We ran HSE06+D3(BJ) on C4H11NO2 in P21/c (at 4.5 GPa) and found that its volume is 6 A^3/atom. Experiment gives C4H11NO2 (P21/c) at ambient pressure a volume of 7.95 Å³/atom (200 K, diffraction).